PET-OMat-S (machine-learned potential) gives Zr6GaSn (P-6m2) (-3% biaxial strain in the (0001) plane) a V/N of 20.8 A^3/atom.
DFT-PBE predicts that InAl4 (I4/mmm) has a V/N of 18.7 A^3/atom.
PET-OMat-S (machine-learned potential) predicts that LiPt7 (Fm-3m) (+1.6% uniaxial strain along [110]) has a V/N of 15.2 A^3/atom. When unstrained LiPt7 (Fm-3m) is measured, the volume is 14.41 Å³/atom (diffraction).
PET-OMat-S (machine-learned potential) gives Nb2PdPtSi2 (Pmn21) a V/N of 15.3 A^3/atom.
DFT-PBE predicts that ordered Si0.5Ge0.5 (Imm2) has a V/N of 21.9 A^3/atom.
DFT-PBEsol predicts that ScNbGa2 (Pmm2) has a V/N of 17.7 A^3/atom.
DFT-r2SCAN predicts that CaS2Se2Sn3 (P4/mmm) has a V/N of 25.7 A^3/atom.
DFT-PBEsol gives ordered AgGa0.5Al0.5S2 (I-4) (+1.6% biaxial strain in the (001) plane) a V/N of 21.0 A^3/atom.
DFT-PBEsol predicts that PbPt (P63/mmc) (-0.5% biaxial strain in the (10-10) plane) has a V/N of 21.7 A^3/atom. When unstrained PbPt (P63/mmc) is measured, the volume is 21.49 Å³/atom (diffraction).
GFN1-xTB (tight binding) gives ordered GaAs0.75Sb0.25 (Cm) (+1.5% biaxial strain in the (001) plane) a V/N of 25.7 A^3/atom.
PBE+D2 gives ordered Sc0.5Al0.5N (P4/mmm) (-0.8% biaxial strain in the (100) plane) a V/N of 10.0 A^3/atom.
DFT-PBE predicts that AlGaO3 (Pm-3m) has a V/N of 9.9 A^3/atom.
PET-OMAD-S (machine-learned potential) gives ordered InP0.5As0.5 (P-4m2) a V/N of 26.8 A^3/atom.
MACE-MPA-0 (machine-learned potential) predicts that PtSiZr (Pnma) (-3% biaxial strain in the (001) plane) has a V/N of 16.0 A^3/atom. Measurements on unstrained PtSiZr (Pnma) find a volume of 16.17 Å³/atom (295 K, diffraction).
DFT-PBEsol gives Ge2Mo (Pnma) (+1.5% biaxial strain in the (001) plane) a V/N of 15.8 A^3/atom. In experiments on unstrained Ge2Mo (Pnma), the volume is 15.65 Å³/atom (diffraction).
MACE-MPA-0 (machine-learned potential) predicts that BiClO4Sc2 (P4/mmm) has a V/N of 18.0 A^3/atom.
DFT-PBEsol gives ordered PbS0.5Se0.5 (R-3m) a V/N of 27.0 A^3/atom.
DFT-PBE predicts that Fe3TlTe3 (P63/m) has a V/N of 23.5 A^3/atom. In the lab, it shows a volume of 22.84 Å³/atom (diffraction).
PBE+U predicts that F11NaSrV2 (I4/m) has a V/N of 11.8 A^3/atom.
GFN1-xTB (tight binding) predicts that ordered PbS0.25Se0.5Te0.25 (Cm) (+1.5% biaxial strain in the (100) plane) has a V/N of 26.3 A^3/atom.
DFT-PBEsol gives NZr (P63/mmc) a V/N of 12.3 A^3/atom. When NZr (Fm-3m) is measured, the volume is 11.99 Å³/atom (diffraction).
MACE-MPA-0 (machine-learned potential) gives ordered Ge0.5Si0.5O2 (C2) a V/N of 16.5 A^3/atom.
DFT-PBEsol predicts that gamma′-Ni3Al (Pm-3m) has a V/N of 10.9 A^3/atom.
DFT-PBE gives C2NbZr (P-6m2) a V/N of 12.6 A^3/atom.
DFT-r2SCAN predicts that rock-salt PbTe has a V/N of 34.9 A^3/atom. Experimentally, PbTe (Fm-3m) has a volume of 33.73 Å³/atom (diffraction).
DFT-PBE predicts that ordered In0.5Ga0.5N (P-4m2) (-2% biaxial strain in the (001) plane) has a V/N of 13.6 A^3/atom.
GFN1-xTB (tight binding) gives alpha-N4Si3 (-1% biaxial strain in the (0001) plane) a V/N of 11.3 A^3/atom. Experimentally, unstrained N4Si3 (P31c) has a volume of 10.49 Å³/atom (diffraction).
DFT-PBEsol gives CHfNTi (R3m) a V/N of 10.7 A^3/atom.
PET-MAD-S 1.6 (machine-learned potential) predicts that Zr3CN (R-3) (-1.6% uniaxial strain along [0001]) has a V/N of 14.8 A^3/atom.
PET-MAD-S 1.6 (machine-learned potential) gives HfSSe (R3m) (-1% uniaxial strain along [1-100]) a V/N of 24.3 A^3/atom.
DFT-PBEsol gives CaCu5-type LaNi5 (P6/mmm) (-1% biaxial strain in the (0001) plane) a V/N of 13.5 A^3/atom. Experiment gives unstrained LaNi5 (P6/mmm) a volume of 14.42 Å³/atom (diffraction).
DFT (LDA) predicts that Cu2IN (I-4m2) (at 2 GPa) has a V/N of 18.4 A^3/atom.